Computed values

P-type carriers in 2H-SiC [P6$_3$mc] was studied in r2SCAN + SOC, where its maximum PF/τ at room temperature equals 11 ×10¹⁰ W/(m K² s), its maximum PF/τ at 600 K equals 36 ×10¹⁰ W/(m K² s) and its maximum PF/τ at 900 K equals 65 ×10¹⁰ W/(m K² s). Ca4MgS5 [Immm] was studied in r²SCAN, where its wavenumber of the most intense infrared band equals 219 cm-1, its intensity of the strongest IR band equals 1121 km/mol, its total integrated IR intensity equals 4763 km/mol and its frequency of the highest polar LO mode equals 367 cm-1. tetragonal SrHI [P4/nmm] was studied in r2SCAN+rVV10, where its root-mean-square displacement of Sr along one axis at 0 K equals 0.046 Å, its root-mean-square displacement of H along one axis at 0 K equals 0.144 Å and its root-mean-square displacement of I along one axis at 0 K equals 0.045 Å. Within r2SCAN + SOC, CoTaTe2 [P3m1] (remark: The undoped crystal's own electrons and holes change the coefficient by 10 μV/K or more up to 10¹⁹ per cm³ at 600 K and up to 10²⁰ at 900 K, and the second set's often at heavier doping and lower temperature too. Those values hang on the gap, and on giving electrons and holes the same relaxation time. r2SCAN usually makes a gap too narrow. HSE06 gives these bands a gap of 0.70 eV) is found to have a Seebeck coefficient S (undoped, DOS scattering, 300 K) of 175 μV K⁻¹, a Seebeck coefficient S (undoped, DOS scattering, 600 K) of 229 μV K⁻¹ and a Seebeck coefficient S (undoped, DOS scattering, 900 K) of 191 μV K⁻¹. Within r2SCAN + SOC, BiCuS [P1] (remark: The undoped crystal's own electrons and holes change the coefficient by 10 μV/K or more up to 10²¹ per cm³ at 300 K, up to 10²¹ at 600 K and up to 10²¹ at 900 K, and the second set's often at heavier doping and lower temperature too. Those values, of which some even have their sign reversed, hang on the overlap, and on giving electrons and holes the same relaxation time. r2SCAN can close a real gap. HSE06 gives these bands no gap) is found to have a Seebeck coefficient S (undoped, DOS scattering, 300 K) of -7 μV K⁻¹, a Seebeck coefficient S (undoped, DOS scattering, 600 K) of -20 μV K⁻¹ and a Seebeck coefficient S (undoped, DOS scattering, 900 K) of -27 μV K⁻¹. Within r2SCAN+rVV10, monoclinic ZrMo$_2$O$_8$ [C2/m] is found to have a vibrational Helmholtz free energy at 50 K of 71 meV per atom, a vibrational Helmholtz free energy at 100 K of 69 meV per atom, a vibrational Helmholtz free energy at 200 K of 58 meV per atom, a vibrational Helmholtz free energy at 298 K of 40 meV per atom, a vibrational Helmholtz free energy at 600 K of -51 meV per atom and a vibrational Helmholtz free energy at 1000 K of -226 meV per atom. wurtzite ZnO [P63mc] was studied in r²SCAN (remark: without LO-TO splitting), where its top zone-centre optical mode equals 543 cm-1. Experimentally, it has a highest zone-centre phonon of 551.7 cm⁻¹ (single crystal, 10 K, inelastic neutron scattering). Within r²SCAN, rhombohedral CaLaNS [R3m] (absolute temperature 600 K) is found to have an a-axis lattice thermal conductivity of 2.6 W/m-K, a phonon thermal conductivity along b of 2.6 W/m-K and a κ$_L$ along c of 2.2 W/m-K. Within r2SCAN and HSE06, CuB2O4 [I-42d] is found to have a frequency of the highest polar LO mode of 1223 cm-1. monoclinic CuMg$_4$O$_5$ [C2/m] (absolute temperature 300 K) was studied in r²SCAN, where its κ$_{lat}$ equals 17 W/m-K, its lattice thermal conductivity without isotope scattering equals 18 W/m-K, its lattice thermal conductivity at a grain size of 100 nm equals 9.0 W/m-K, its phonon thermal diffusivity D$_{ph}$ equals 5.1 mm²/s, its C$_V$ per unit volume equals 3.35 MJ/(m³ K) and its heat-capacity-weighted mean anharmonic linewidth relative to frequency (%) equals 1.4. Conduction electrons in tetragonal YOF [P4/nmm] was studied in r2SCAN + SOC, where its Seebeck coefficient α for a doping density of 1e+18/cm³ at 600 K equals -510 μV K⁻¹, its Seebeck coefficient α for a doping density of 1e+19/cm³ at 600 K equals -314 μV K⁻¹ and its Seebeck coefficient α for a doping density of 1e+20/cm³ at 600 K equals -136 μV K⁻¹. delafossite CuScO$_2$ [R-3m] (absolute temperature 600 K) was studied in r²SCAN, where its cutoff frequency for 50% of the phonon heat transport equals 75 cm-1 and its cutoff frequency for 90% of the phonon heat transport equals 277 cm-1.